Computed values

1. tetragonal lutetium niobate (#141): PET-OMAD-S (machine-learned potential) volume per atom 14.1 Å³/atom
2. monoclinic Zn2GeSiN4 (#7), +2.25% (001) biaxial strain, out-of-plane dimension fixed: r²SCAN+D3(BJ) calculated E_g 2.83 eV
3. NaLiH2 (P4/mmm), +2% biaxial strain in the (001) plane: PBEsol out-of-plane strain ε_⊥ for the (001) orientation -0.841 %
4. tetragonal PbSiGe2 (#115): PET-OMat-S (machine-learned potential) volume per atom 27.1 Å³/atom
5. MgNiCl4, 2D sheet: PBEsol largest local spin magnetic moment μ_spin 1.426 Bohr magnetons
6. hexagonal CaNi2Ga9 (#191): PBE length of lattice vector a 7.976 Å, lattice constant c 3.898 Å
7. SiGe5N8 (Pm), +2.4% biaxial strain in the (001) plane: TPSS calculated E_g 2.15 eV
8. rhombohedral Cd2PI (#160), +1.5% (0001) biaxial strain: PBE+D3(BJ) (remark: without LO-TO splitting) highest Γ-point phonon frequency 301 cm-1
9. hexagonal Ga2NCl (#187): rev-vdW-DF2 calculated E_g 0.21 eV
10. PdCoOTe (R3m), on the lattice of PdCoOSe: PBEsol mean density of states in a window of roughly ±0.2 eV centred on E_F 0.644 states/eV per atom, average electron speed at the Fermi level 2.595 10⁵ m/s, spin polarization P close to the Fermi level 2.07 %, largest local spin magnetic moment μ_spin 1.260 Bohr magnetons
11. orthorhombic Co3Ag3Sn2 (#25): PBE volume per atom 16.5 Å³/atom
12. cubic yttrium monosilicide (#221): PBE mean density of states in a window of roughly ±0.2 eV centred on E_F 1.040 states/eV per atom, average electron speed at the Fermi level 4.393 10⁵ m/s, E − E(Cmcm) 437.1 meV per atom
13. Cd2SSe (P4/nmm): LDA mean density of states in a window of roughly ±0.2 eV centred on E_F 0.218 states/eV per atom
14. hexagonal cadmium sulphide (#194): r2SCAN density ρ 5.806 g/cm3, mean NN distance 2.744 Å, length of lattice vector a 3.845 Å, lattice constant c 6.454 Å, shortest distance between cadmium and a neighbouring atom 2.744 Å; vs measured: CdS (phase not stated): density 4.82 g/cm³ (single crystal, hexagonal, class 6mm)
15. monoclinic Mg2HgIn2Pb (#6): LDA volume per atom 23.0 Å³/atom
16. monoclinic ordered Cd0.25Zn0.75Te (#8): LDA (remark: doubtful: it includes the strain energy of another functional's geometry) E_form -0.36 eV atom⁻¹
17. tetragonal PTO (#99): PBEsol volume per atom 12.6 Å³/atom; vs measured: volume 12.67 Å³/atom (158 K, diffraction)
18. tetragonal BNO4 (#82): GW (G0W0@PBE) calculated minimum direct energy gap 9.613 eV
19. orthorhombic ordered InTe0.5S0.5 (#46), -1.2% (001) biaxial strain: PBEsol E(ε) − E(0) 1.550 meV per atom, mean in-plane stress (negative in compression) -0.739 GPa
20. Cd2SeTe (R3m), +2.4% biaxial strain in the (0001) plane, other dimensions held: bond-order (force field) E(ε) − E(0) 11.18 meV per atom, mean in-plane stress (negative in compression) 2.280 GPa
21. SnTaSeTe3 (P3m1): r2SCAN (remark: doubtful: it includes the strain energy of another functional's geometry) E_form -0.17 eV atom⁻¹
22. monoclinic ordered NiGe0.25Si0.75 (#6): r²SCAN+rVV10 mean density of states in a window of roughly ±0.2 eV centred on E_F 0.247 states/eV per atom
23. orthorhombic ordered W0.5Mo0.5Se2 (#59), uniaxially strained by +1% along [010], zero transverse strain: PBE+D3(BJ) mean NN distance 2.530 Å, minimum distance from Mo to its nearest neighbors 2.529 Å, first-shell Mo bond distance (max.) 2.533 Å
24. rock-salt indium nitride, +1.5% [001] uniaxial strain: GFN1-xTB (tight binding) (remark: without LO-TO splitting) highest Γ-point phonon frequency 264 cm-1; vs measured: InN (F-43m): highest zone-centre phonon 457 cm⁻¹ (film, Raman scattering)